Computed values

compound  space group  case  method  cell volume per atom [Å3/atom]  lab value
Bi2SnMg  I-42d  -  r2SCAN  38  -
sulfurous anhydride (SO2)  Aea2  -  HSE06+D3  18  volume 18.45 Å³/atom (143 K, diffraction)
CaK2SiS4  Pc  -  HSE06  27  -
InPt2Te3  P-3m1  -  r2SCAN+rVV10  25  -
Cu2HfO4  I41/a  -  r2SCAN+U  10  -
Ti5SnTe2  I4/mcm  -  r2SCAN+rVV10  18  -
Ta5CN4  Amm2  -  r2SCAN  11  -
MgCdB24C4  Imm2  -  r2SCAN  7  -
Bi4Na3O4Cl7  I4/mmm  -  r2SCAN+rVV10  20  -
Cs6Si43H6  R32  -  r2SCAN  21  -
LaTaO4  C2/c  -  r2SCAN  14  LaTaO4 (Cmc21): volume 13.72 Å³/atom (diffraction)
GeSeS  Pmmn  -  rev-vdW-DF2  24  -
Li3Se4  P-6m2  -  r2SCAN+rVV10  21  -
Y5N3F4  C2/m  -  r2SCAN+D4  14  -
ordered Cd0.25Zn0.75Te  P-43m  -  r2SCAN  30  -
ZrHgHSCl  P3m1  -  r2SCAN+rVV10  20  -
CaMgNi2H6  Fm-3m  -  PBEsol  8  -
CrLu2SbO7  P4_122  -  r2SCAN+U  12  -
tricalcium diantimonide (Ca3Sb2)  P-3m1  -  r2SCANh  34  -
PtIrP4  P2_1/c  -  r2SCAN  16  -
Fe4TmSi2  Pnnm  -  r2SCAN  14  -
Bi7Ba3K4O21  R3  -  r2SCAN+rVV10  15  -
LuZn2Hf2F15  R3c  -  PBE0  17  -
TiCl2  P31m  no spin  HSE06+D3  19  -